Q: What does SCAN give for NiFe3N (Pm-3m)?
A: The N(EF) is 0.697 states/eV per atom, the spin polarisation in the vicinity of the Fermi level is -71.57 % and the max. atomic spin moment ms is 2.666 μB.

Q: What does RPBE give for Al2BiScO6 (R3) (+1.6% uniaxial strain along [1-100]) (remark: doubtful)?
A: The directionally averaged hole effective mass (harmonic mean) is 1.610 m_e.

Task: estimate the DFT (PBEsol) result for Mo2W3Si10 (Fmmm) (+2.4% shear strain between [100] and [001]).
Answer: DOS within ~0.4 eV of EF 0.128 states/eV per atom, ΔE vs. the undeformed cell 3.547 meV per atom and τ_shear 3.616 GPa

Task: estimate the DFT (PBE) result for ZrWC2 (Pmm2) (-1% uniaxial strain along [001]).
Answer: DOS within ~0.2 eV of EF 0.761 states/eV per atom, average electron speed at the Fermi level 2.906 10⁵ m/s, ΔE vs. the undeformed cell 1.397 meV per atom and axial stress under uniaxial loading (tensile positive) -3.834 GPa

Task: estimate the r2SCAN meta-GGA result for Pb3Ba (R-3m) (-1.5% biaxial strain in the (0001) plane) (remark: doubtful).
Answer: ΔE vs. the undeformed cell 3.520 meV per atom

Q: What does GW (G₀W₀@PBE) give for Al3GaN4 (P3m1) (+1.6% uniaxial strain along [0001], other dimensions held)?
A: The calculated minimum direct energy gap is 4.611 eV.
Measurements on Al0.75Ga0.25N (alloy, wurtzite, P63mc) find a band gap of 5.25 eV (film, 300 K, deep-UV photoluminescence).

Task: estimate the DFT (PBE) result for CuPt-ordered Ga2AsSb (R3m).
Answer: average volume per atom 27.2 A^3/atom

Q: What does HSE06@PBE give for a sheet of AgP2BiSe6 (-3% biaxial strain in its plane)?
A: The calculated electronic band gap is 2.43 eV.

Task: estimate the PET-OMat-S (machine-learned potential) result for Mn2FeNi5 (Pmmm).
Answer: G_Hill 71.44 GPa, Hill Young's modulus EH 182.2 GPa, νH 0.276, longitudinal sound velocity vl (polycrystalline) 5.247 km s⁻¹, isotropic aggregate VS 2.921 km s⁻¹ and elastic Debye temperature θD 430.5 K

Task: estimate the DFT-LDA result for rock-salt muriate of potash.
Answer: ⟨ε∞⟩ 2.514, orientationally averaged refractive index in the long-wavelength limit 1.585 and birefringence (ne − no) 0.000
Experiment gives KCl (Fm-3m) an electronic permittivity of 2.13 (NaCl structure, square of refractive index) and a refractive index of 1.4904 (at 589 nm).

Q: What does AM05 give for B6P (R-3m) (at 1.5 GPa)?
A: The average volume per atom is 8.6 A^3/atom.

Task: estimate the r2SCAN meta-GGA result for a nanosheet of HfSSe.
Answer: average in-plane Young's modulus Y2D 79.45 N/m

Q: What does DFT (PBE) give for orthorhombic TBCCO-2201 (Cmce) (-0.8% biaxial strain in the (001) plane) (remark: doubtful)?
A: The average in-plane stress (σxx + σyy)/2 (tensile > 0) is -1.052 GPa.

Task: estimate the DFT-LDA result for NbScSr2O6 (Amm2).
Answer: E_f -3.49 eV/atom

Task: estimate the DFT (PBE) result for a nanosheet of diarsenic triselenide.
Answer: valence band maximum below the vacuum level 5.19 eV

Task: estimate the PET-OMat-S (machine-learned potential) result for rhombohedral silver bismuth diselenide (R-3m) (+1.6% biaxial strain in the (10-10) plane).
Answer: average volume per atom 25.6 A^3/atom
When unstrained AgBiSe2 (R-3m) is measured, the volume is 24.77 Å³/atom (diffraction).

Task: estimate the DFT (PBEsol) result for lead zirconate titanate 50/50 (Amm2) (remark: without LO-TO splitting).
Answer: highest Γ-point phonon frequency 718 cm⁻¹

Q: What does GFN1-xTB (tight binding) give for carborundum (P-6m2)?
A: The G_Hill is 34.85 GPa, the Hill Young's modulus EH is 91.14 GPa, the C11 is 426.9 GPa, the C12 is 191.9 GPa and the C13 is 4.26 GPa.
When SiC (phase not stated) is measured, the shear modulus is 200 GPa (ceramic). When SiC (α (6H), P63mc) is measured, the Young's modulus is 450 GPa.

Q: What does DFT (PBE) give for V4TiZrSi12 (P2) (remark: doubtful: it includes the strain energy of another functional's geometry)?
A: The E_f is -0.47 eV/atom.

Q: What does r2SCAN+SOC give for hexagonal diplatinum silicide (-4.5% biaxial strain in the (0001) plane, other dimensions held)?
A: The DOS within ~0.2 eV of EF is 0.190 states/eV per atom, the ΔE vs. the undeformed cell is 110.0 meV per atom and the average in-plane stress (σxx + σyy)/2 (tensile > 0) is -30.51 GPa.

Q: What does r2SCAN meta-GGA give for cubic PbHfO3 (Pm-3m)?
A: The calculated electronic band gap is 2.92 eV.
Measurements on PbHfO3 (perovskite, Pbam) find a band gap of 3.4 eV (optical measurement).

Task: estimate the PBE0@PBE result for Al5YN6 (P-3m1) (at 8 GPa).
Answer: calculated minimum direct energy gap 3.125 eV

Q: What does DFT (PBEsol) give for cadmium zirconate (R3c) (-1.5% uniaxial strain along [1-100])?
A: The average strain perpendicular to the loading direction is 0.574 %.

Task: estimate the GLLB-SC result for Ga3Al2P4As (Cm) (+3% uniaxial strain along [001]) (remark: doubtful).
Answer: electron effective mass 0.37 m_e

Task: estimate the DFT-LDA result for Zn5S3Se2 (R3m) (-1.5% biaxial strain in the (10-10) plane).
Answer: average volume per atom 19.5 A^3/atom

Task: estimate the PBEsol+D3(BJ) result for high quartz (silicon(IV) oxide).
Answer: calculated electronic band gap 5.38 eV
In experiments on SiO2 (phase not stated), the band gap is 9.0 eV (300 K).

Task: estimate the DFT-LDA result for Pb8SSe7 (Pmmm).
Answer: lowest optical phonon frequency at Γ (imaginary shown as negative) 29.37 cm⁻¹

Q: What does DFT (PBEsol) give for NbTaMgO6 (P-421m) (-2.4% biaxial strain in the (001) plane)?
A: The unit-cell parameter a is 4.613 Å, the length of lattice vector c is 9.319 Å, the mass density is 6.602 g cm⁻³, the nearest-neighbor distance averaged over all atoms is 1.969 Å, the shortest bond length from Nb to its first coordination sphere is 1.953 Å and the longest Nb bond length in the first coordination shell is 1.989 Å.

Task: estimate the r2SCAN+D3(BJ) result for AgLaO2 (R-3m) (at 2.5 GPa).
Answer: calculated minimum direct energy gap 3.409 eV

Q: What does DFT (PBEsol) give for Co6Cu (Cmcm)?
A: The average volume per atom is 10.9 A^3/atom.

Q: What does PW91 give for delta′-dititanium nitride?
A: The DOS within ~0.2 eV of EF is 0.417 states/eV per atom.

Q: What does r2SCAN meta-GGA give for Mo2W (P-3m1) (-1% biaxial strain in the (0001) plane)?
A: The unit-cell parameter a is 4.427 Å, the length of lattice vector c is 2.763 Å, the mass density is 13.31 g cm⁻³, the nearest-neighbor distance averaged over all atoms is 2.715 Å, the shortest bond length from W to its first coordination sphere is 2.718 Å and the longest W bond length in the first coordination shell is 2.763 Å.